Calculated properties

ordered RbAlSe1.5S0.5 (P1) | r²SCAN | lattice constant a: 5.936 Å | lattice constant b: 7.128 Å | lattice constant c: 7.129 Å | density: 3.286 g/cm³ | mean distance to the nearest neighbour: 2.631 Å | mean distance from Al to its 4 nearest neighbours: 2.356 Å
Bi2IO4Yb (P4/mmm) | r²SCAN | lattice constant a: 3.891 Å | lattice constant c: 9.714 Å [observed: a = 3.875, c = 9.548 Å (diffraction)]
CdI2-type S2Si (P-3m1), niobium dopant on a silicon site (NbSi), 6.25% Nb-doped | r²SCAN+D3(BJ) | lattice constant a: 3.299 Å | lattice constant c: 5.851 Å | mean distance from the doped site to its 6 nearest neighbours: 2.457 Å | change in volume per atom: 1.418 %
Nb5V3C3N5 (P3m1) | r²SCAN | lattice constant a: 2.922 Å | lattice constant c: 22.22 Å
Nb18SeS17 (R3m) | r²SCAN | lattice constant a: 9.924 Å | lattice constant c: 19.95 Å
CaO5V2 (Pmmn), cerium dopant on a vanadium site (Ce_V), on 1 of 8 sublattice sites | PBEsol | lattice constant a: 3.617 Å | lattice constant b: 11.31 Å | lattice constant c: 4.873 Å | mean distance from the doped site to its nearest neighbour: 2.009 Å | change in volume per atom: 1.562 %
CIn2NV4 (P-3m1), phosphorus dopant on a carbon site (P_C), on 1 of 4 sublattice sites | r²SCAN | lattice constant a: 3.098 Å | lattice constant c: 13.20 Å | mean distance from the doped site to its 6 nearest neighbours: 2.237 Å | change in volume per atom: 4.460 %
FeAl5 (I4/mcm), Hg substituting for Al (2-fold site), 1 in 40 | r²SCAN | lattice constant a: 6.232 Å | lattice constant c: 9.619 Å | mean distance from the doped site to its 2 nearest neighbours: 2.602 Å | change in volume per atom: 0.812 %
Al3BaFe (Pm-3m), copper dopant on an iron site (CuFe), on 1 of 7 sublattice sites | r²SCAN | lattice constant a: 4.703 Å | mean distance from the doped site to its 6 nearest neighbours: 2.448 Å | change in volume per atom: 1.106 %
trirutile O6Ta2V, aluminum dopant on a vanadium site (Al_V), on 1 of 4 sublattice sites | r²SCAN (remark: not the ground state) | lattice constant a: 4.740 Å | lattice constant c: 9.093 Å | mean distance from the doped site to its 6 nearest neighbours: 1.967 Å | change in volume per atom: -1.507 %
AgCo4Ni3 (P2/m) | r²SCAN | lattice constant a: 4.453 Å | lattice constant b: 2.520 Å | lattice constant c: 8.372 Å
Fe7Rh (Im-3m), Mn substituting for Rh, 1 in 4 | PBEsol | lattice constant a: 5.663 Å | mean distance from the doped site to its 8 nearest neighbours: 2.401 Å | change in volume per atom: -1.868 %
SrZn2 (P63/mmc) | r²SCAN | lattice constant a: 5.876 Å | lattice constant c: 8.916 Å | density: 5.441 g/cm³ | mean distance to the nearest neighbour: 2.884 Å | shortest distance between two atoms: 2.694 Å
Co5Ni2Pt (Cm) | r²SCAN | lattice constant a: 16.51 Å | lattice constant b: 2.569 Å | lattice constant c: 4.313 Å | density: 11.05 g/cm³ | mean distance to the nearest neighbour: 2.465 Å | β of the conventional cell: 93.46 °
GeSi6C (Pmm2), Sn substituting for Si (site 1 of 6), 1 in 48 | r²SCAN | lattice constant a: 3.681 Å | lattice constant b: 3.683 Å | lattice constant c: 10.51 Å | mean distance from the doped site to its 4 nearest neighbours: 2.484 Å | change in volume per atom: 1.009 %
Pd9Ta2Te (P4/mmm) | r²SCAN | lattice constant a: 3.956 Å | lattice constant c: 12.22 Å